First-principles data

39R-silicon carbide (R3m)
functional: DFT-PBEsol
average volume per atom: 10.4 Å³/atom
lab value: SiC (P3m1): volume = 10.35 Å³/atom (diffraction)

ZnSiO3 (zinc metasilicate) (Ibam), ε_[001] = +1.2%, uniaxial
functional: DFT-PBE
calculated band-gap energy: 3.36 eV

TaFeO2Se2 (P2/m), ε_[001] = -0.75%, uniaxial
functional: PET-OMat-S (machine-learned potential)
E_strained − E_unstrained: 0.416 meV/atom
uniaxial stress σ (positive in tension): -0.931 GPa

Mo2S3Te (P3m1)
functional: rVV10
E_f: -0.72 eV/atom

BiNbLi2O6 (R3), +1% isotropic strain within the (0001) plane
functional: DFT-PBEsol
average volume per atom: 13.0 Å³/atom

Al5BN6 (P3m1)
functional: DFT (LDA)
calculated direct gap Eg,dir: 4.413 eV

ordered Hf0.8Ti0.2N (I4/mmm), -0.5% isotropic strain within the (001) plane
functional: DFT (r2SCAN)
average volume per atom: 11.1 Å³/atom

Sn3Zn2HgP6 (P-4m2), -1.5% isotropic strain within the (001) plane
functional: PET-OMat-S (machine-learned potential)
average volume per atom: 23.9 Å³/atom

Ga3Y (Pm-3m)
functional: rev-vdW-DF2
Poisson's ratio νH in the Hill approximation: 0.264
polycrystalline longitudinal sound velocity: 4.345 km/s
shear sound speed (polycrystalline): 2.461 km/s
θD from elastic constants: 304.2 K

ordered In0.5Ga0.5TlSe2 (P2/m)
functional: PET-OMat-S (machine-learned potential)
remark: without LO-TO splitting
highest optical phonon frequency at Γ: 180 cm^-1

PbCsFBr2 (P4/mmm), ε_[110] = -2.25%, uniaxial
functional: DFT-PBE
direction-averaged hole mass mh (harmonic mean): 0.228 m_e
E_strained − E_unstrained: 1.069 meV/atom
uniaxial stress σ (positive in tension): -0.392 GPa

ZrMg4N4 (P-43m), +1.5% isotropic strain within the (001) plane
functional: PET-OMAD-S (machine-learned potential)
E_strained − E_unstrained: 4.723 meV/atom
mean in-plane normal stress in the tension-positive convention: 3.764 GPa

InCsCl2 (Cmcm)
functional: PET-MAD-S 1.6 (machine-learned potential)
remark: without LO-TO splitting
highest optical phonon frequency at Γ: 161 cm^-1

merenskyite (palladium ditelluride)
functional: revTPSS
density of electronic states g(E) within roughly 0.2 eV on either side of the Fermi level: 0.472 states/eV per atom
average Fermi velocity: 6.560 10⁵ m/s

ordered W0.25Mo0.75Se2 (Pmm2)
functional: PET-MAD-S 1.6+D3(BJ) (machine-learned potential)
average volume per atom: 20.7 Å³/atom

Sn2Cu2AgNi3 (Pmm2), +3.6% isotropic strain within the (001) plane
functional: DFT-PBE
longest Cu bond length in the first coordination shell: 3.159 angstrom
relative change in the (001) interplanar spacing: -4.109 %

AgCo (Pmm2), at the lattice parameters of CoCu
functional: DFT-PBEsol
average nearest-neighbor distance ⟨dNN⟩: 2.382 angstrom
mean distance between the silver site and the 12 closest atoms: 2.502 angstrom

MoGeSi (Cmcm), +2% isotropic strain within the (010) plane
functional: r2SCAN+rVV10
calculated band-gap energy: 0.00 eV

Zn2AgPt2Gd (Imm2), -2.4% isotropic strain within the (001) plane
functional: DFT-PBE
density of electronic states g(E) within roughly 0.2 eV on either side of the Fermi level: 0.442 states/eV per atom
degree of spin polarisation around EF: -10.70 %
maximum local spin moment: 6.804 μB
E_strained − E_unstrained: 12.80 meV/atom
mean in-plane normal stress in the tension-positive convention: -4.968 GPa

3R-molybdenum disulfide (R3m)
functional: GW (G0W0@PBEsol)
calculated band-gap energy: 1.13 eV

PtSr4O6 (R-3c)
functional: BLYP
remark: doubtful
direction-averaged hole mass mh (harmonic mean): 1.522 m_e

ordered Hf0.75Zr0.25Se1.75Te0.25, free-standing 2D crystal, strained +4.8% along both in-plane axes
functional: DFT-PBE
E_vac − E_CBM: 4.88 eV

spinel sodium molybdate, -1% isotropic strain within the (001) plane
functional: DFT-PBEsol
remark: without LO-TO splitting
highest optical phonon frequency at Γ: 900 cm^-1
lab value: unstrained Na2MoO4 (cubic spinel, Fd-3m): highest zone-centre phonon = 888 cm⁻¹ (powder, 300 K, Raman spectroscopy)

ordered Cd0.2Zn0.8Se (I-4m2)
functional: DFT (LDA)
average volume per atom: 22.7 Å³/atom

Ru4C (Pm-3m)
functional: DFT (r2SCAN)
calculated band-gap energy: 0.00 eV

NaCl-type lanthanum antimonide
functional: DFT-PBE
remark: without LO-TO splitting
highest optical phonon frequency at Γ: 123 cm^-1

ZnCuLi6 (P-6m2)
functional: DFT-PBEsol
E_f: 0.00 eV/atom

TaHf2ScO8 (I-4), +2% isotropic strain within the (001) plane
functional: hybrid DFT (HSE06)
calculated direct gap Eg,dir: 5.378 eV

Bi2In2Ag (I4mm), at the lattice parameters of CuIn2Bi2
functional: DFT (r2SCAN)
density of electronic states g(E) within roughly 0.2 eV on either side of the Fermi level: 0.480 states/eV per atom

Ir2EuAs2 (P3221)
functional: PBE+U
maximum local spin moment: 6.720 μB

ordered Sn0.5Ge0.5S0.25Te0.75 (Cm)
functional: TASK
calculated band-gap energy: 0.94 eV

beta-lithium orthovanadate, ε_[010] = +1.6%, uniaxial
functional: DFT (r2SCAN)
calculated direct gap Eg,dir: 4.348 eV
lab value: unstrained Li3VO4 (Pmn21): optical gap = 3.87 eV (single crystal, UV-visible transmission edge)